| crystal | space group | method | remark | result | lab value |
|---|---|---|---|---|---|
| rhombohedral Ba3O12Os2Tc2 | R-3m | r2SCAN | - | magnetization M 0.00 μB/atom | - |
| triclinic CoFI5Zr | P1 | r²SCAN+U | - | cell volume per atom 37.8 Å³/atom | - |
| hexagonal CNV2 | P63/mmc | r2SCAN | - | cell volume per atom 8.8 Å³/atom | - |
| tetragonal EuF5Y | P4/nbm | r2SCAN | the magnetic order is undecided | maximum atomic magnetic moment μ_max 6.79 μB; saturation magnetization 0.89 T; energy of the lowest non-ferromagnetic order relative to the ferromagnetic state 0.0 meV per magnetic atom | - |
| RbCdBr3 | Pm-3m | r²SCAN+rVV10 | - | magnetization M 0.00 μB/atom | - |
| Co2ZrAl | Fm-3m | PBE | - | magnetization M 0.25 μB/atom | saturation moment per atom = 0.1975 μB |
| BaFeF5 | Cm | r2SCAN | - | cell volume per atom 14.8 Å³/atom | BaFeF5 (P21/c): volume = 15.30 Å³/atom (diffraction) |
| brownmillerite (AlCa2FeO5) | - | r2SCAN | - | density ρ 3.74 g/cm^3; energy relative to competing phases 6 meV/atom; cohesive energy of the solid 5.82 eV per atom | density = 3.747 g/cm³ (X-ray density) |
| hexagonal MnSb | - | PBE | - | maximum atomic magnetic moment μ_max 3.24 μB; saturation magnetization 0.91 T; absolute value of the spin polarization at EF 0.0 %; energy of the lowest non-ferromagnetic order relative to the ferromagnetic state 20 meV per magnetic atom | ordered moment = 3.3 μB (NiAs type, powder, for Mn, 293 K, magnetic form factor extrapolated to zero scattering vector, neutron diffraction), saturation magnetisation = 0.892 T (298 K) |
| hexagonal Hf3Os3W2 | P63/mcm | PBE | - | density ρ 17.24 g/cm^3; cohesive energy of the solid 7.92 eV per atom; DOS at the Fermi level 1.05 per eV per atom | - |
| Ra2AcNbO6 | C2/m | PBEsol | - | cell volume per atom 16.9 Å³/atom | - |
| orthorhombic Au2La3Pd2Zn4 | Immm | r2SCAN | - | bulk modulus B 84 GPa | - |
| orthorhombic Br4Li2Mg | Cmmm | r2SCAN | - | heat of formation -1.73 eV per atom | - |
| trigonal Br6Rb3Sc | P-31c | PBE | - | density ρ 2.94 g/cm^3; energy relative to competing phases -2 meV/atom; cohesive energy of the solid 3.26 eV per atom | - |
| orthorhombic HgO | - | rev-vdW-DF2 | - | calculated bandgap energy 1.23 eV | band gap = 2.2 eV (at an unstated temperature) |
| CeCoP | P63/mmc | r2SCAN | - | cell volume per atom 17.4 Å³/atom | - |